First-principles data

[DFT (PBEsol)] Mn₆ScSn₆ in P6/mmm, #191, ferromagnetic: calculated band gap = 0.00 eV
[DFT (PBE)] B20 CoGe in P2₁3, #198 (remark: without LO-TO splitting): top optical phonon = 287 cm-1
[DFT (PBE)] Ge₂Ni₃PdSi₂ in Pm, #6, ε_[100] = -3%, uniaxial: volume = 13.6 Å³/atom
[HSE06 hybrid DFT] AsGa₃P₂ in P3m1, #156 (remark: doubtful: the step to a band edge, which was taken from another method's bands, may not hold here): calculated band gap = 2.01 eV
[rev-vdW-DF2] h-BN, (0001) in-plane biaxial strain of +2%: strain normal to the (0001) plane = 0.324 %
[SevenNet-l3i5 (machine-learned potential)] CaO₆Sc₂Sn in R3̄, #148 (remark: without LO-TO splitting): top optical phonon = 649 cm-1
[DFT-LDA] B₂NP in Pmm2, #25, at 0.5 gigapascals: mean electron mass = 0.73 m_e
[DFT (PBE)] GePbSn₂ in Pm, #6: density = 6.180 g/cm³, mean distance to the nearest neighbour = 2.741 Å, lattice constant a = 7.965 Å, lattice constant b = 4.594 Å, lattice constant c = 15.19 Å, β of the conventional cell = 90.03 °
[PBE+D3(BJ)] 2H-S₂Sn, +2.4% biaxial strain parallel to (0001), zero out-of-plane strain (remark: doubtful): static permittivity = 16.1; vs observed: unstrained S2Sn (P-3m1): static permittivity = 17.8 (in the basal plane, infrared reflectivity)
[optB88-vdW] S₂W, ultrathin sheet, in the unit cell of WSe₂ (remark: without LO-TO splitting): top optical phonon = 400 cm-1
[DFT (PBE)] ordered NiGe₀.₂₅Si₀.₇₅ in Pm, #6, (001) in-plane biaxial strain of +3%: volume = 13.0 Å³/atom
[PET-MAD-S 1.6 (machine-learned potential)] AlLiP₃V in Ama2, #40 (remark: doubtful: it relaxed to a cell whose proportions differ from the given one's by over 8%): energy of formation = -0.36 eV/atom
[DFT (PBE)] CdSSeZn in P3m1, #156 (remark: doubtful): static permittivity = 10.4
[PW91] CoIrRu in P3m1, #156 (remark: not the ground state): calculated band gap = 0.00 eV
[RPBE] Al₃GaIn₂N₆ in P31m, #157, uniaxial strain ∥ [0001]: +2.4%, transverse dimensions constant: hole mass (harmonic mean over directions) = 0.441 m_e
[DFT (PBE)] NiCu in P-6m2 (remark: doubtful: it includes the strain energy of another functional's geometry): energy relative to the P4/mmm structure = -23.93 meV/atom
[MS2] PbReS₂Se₂ in P3m1, #156 (remark: doubtful: it includes the strain energy of another functional's geometry): energy of formation = 0.10 eV/atom
[r2SCAN+D3(BJ)] antifluorite Rb₂S in Fm3̄m, #225: shear modulus (Hill average) = 7.66 GPa, Young's modulus (Hill average) = 20.20 GPa, elastic constant C11 = 30.89 GPa, elastic constant C12 = 12.45 GPa, elastic constant C44 = 6.76 GPa
[WC] delafossite CoO₂Pt: mean Fermi velocity = 6.659 10⁵ m/s
[DFT (PBEsol)] CdCl₃Rb in P6₃mc, #186: energy of formation = -1.48 eV/atom; vs observed: CdCl3Rb (Pnma): formation enthalpy = -856.3 kJ/mol (by solution calorimetry)
[SevenNet-0 (machine-learned potential)] Cs₂O₈Ta₂Y in P4/mmm, #123: energy of formation = -2.55 eV/atom
[DFT (PBEsol)] Pb₄Se₅Sn in I4/mmm, #139: volume = 27.9 Å³/atom
[DFT-LDA] S₄Zr₃ in Cmmm, #65, (100) in-plane biaxial strain of +3% (remark: doubtful): energy relative to the unstrained cell = 18.76 meV/atom
[DFT-LDA] BaCdFP in P4/nmm, #129: density = 5.973 g/cm³, mean distance to the nearest neighbour = 2.624 Å, lattice constant a = 4.253 Å, lattice constant c = 9.213 Å, mean distance from the P site to its 4 nearest neighbours = 2.663 Å; vs observed: a = 4.33 Å (powder)